PBEsol+DMFT at 600 K, paramagnetic run on hafnium molybdenum oxide Hf2MoO6 (space group P-1, no. 2) finished: largest DMFT instantaneous local moment m_inst along the spin quantisation axis = 2.19 μ_B, largest persistent on-site moment along one axis in the paramagnetic DMFT solution = 1.83 μ_B, DMFT band gap in the paramagnetic phase = 0.57 eV
DFT (r2SCAN) run on L21 Co2MnSn(311) surface finished: surface formation energy = 1.72 J/m²
DFT (r2SCAN) run on cerium platinum silicide CePt3Si (space group P4mm, no. 99) finished: calculated density = 13.64 g cm⁻³, decomposition energy (negative if stable) = -59 meV/atom, E_coh = 6.29 eV atom⁻¹, N(E_F) = 0.83 per eV per atom
DFT (r2SCAN) run on RbKSiO3 (space group Ama2, no. 40) finished: heat of formation = -2.49 eV atom⁻¹
DFT (r2SCAN) run on lithium scandium fluoride Li4ScF7 (space group F-43m, no. 216) finished: cell volume per atom = 12.3 Å³/atom
DFT (r2SCAN) run on indium aluminum nitride In2AlN3 (space group P6_3mc, no. 186), without spin polarization finished: bulk modulus K = 158 GPa
derived from r2SCAN and from diffusion Monte Carlo on cohesion (with LDA's fixed nodes) run on CaC2-type barium dioxide finished: DMC cohesive energy density = 0.272 eV/Å³
DFT (r2SCAN) run on TaTc intermetallic (space group Pm-3m, no. 221) finished: cell volume per atom = 15.9 Å³/atom [experiment: volume = 15.96 Å³/atom (diffraction)]